Crystal & Symmetry & Case & experimental value & Method & Remark & Result \\
\hline
tantalum tin selenide (TaSnSe2) & P-6m2 & uniaxially strained by -2.25% along [1-100] & - & HSE06 hybrid DFT & without LO-TO splitting & highest phonon wavenumber at q = 0 (without LO–TO splitting) 294 1/cm \\
barium strontium hafnium oxide (Ba2SrHf3O9) & P-3m1 & - & - & DSH & - & calculated band-gap energy 6.37 eV \\
CoPSe (cobalt phosphoselenide) & P2_13 & same cell size and shape as RhPSe & - & vdW-DF2 & - & lowest optical-branch frequency at the BZ center (negative for an imaginary mode) 122.2 1/cm \\
AsBr2ClSr3 & P4/mmm & - & - & DFT-LDA & - & effective mass of electrons 0.32 m_0 \\
tungsten iron cobalt silicide (WFeCoSi) & F-43m & - & - & r2SCAN meta-GGA & - & net spin moment 0.70 μB/atom \\
barium copper arsenide (BaCu4As2) & Cmmm & under 10 GPa pressure & BaCu4As2 (R-3m) at ambient pressure: volume 18.09 Å³/atom (diffraction) & HSE06 hybrid DFT & - & volume per atom 16.6 Å³ per atom \\
Lu2MgO6Si & R-3 & - & - & HSE06 hybrid DFT & - & calculated direct band gap 6.968 eV \\
BaPtAuIn & R3m & - & - & DFT (PBEsol) & - & mean density of states in a window of roughly ±0.2 eV centred on E_F 0.484 states/eV per atom; mean Fermi velocity ⟨v_F⟩ 6.338 10⁵ m/s; polycrystalline shear modulus in the Voigt-Reuss-Hill approximation 24.14 GPa; Hill Young's modulus E_H 63.82 GPa; second-order elastic constant C11 121.1 GPa; second-order elastic constant C12 67.59 GPa \\
ordered In0.2Al0.8As0.4Sb0.6 & Cm & uniaxially strained by -2% along [010] & - & PET-OMAD-S+D3(BJ) (machine-learned potential) & - & volume per atom 26.2 Å³ per atom \\
B3RbS5 & P1 & - & - & DFT (PBEsol) & - & polycrystalline shear modulus in the Voigt-Reuss-Hill approximation 10.76 GPa; Hill Young's modulus E_H 27.82 GPa; isotropic Poisson ratio (VRH) 0.293; isotropic aggregate V_P 3.928 km/s; transverse elastic wave velocity in the polycrystal 2.126 km/s \\
PtNi2Cu3 intermetallic & P-6m2 & - & - & EAM (force field) & - & B_0 140 GPa \\
TlMgYCl6 & P312 & - & - & DFT-LDA & - & calculated band-gap energy 3.90 eV \\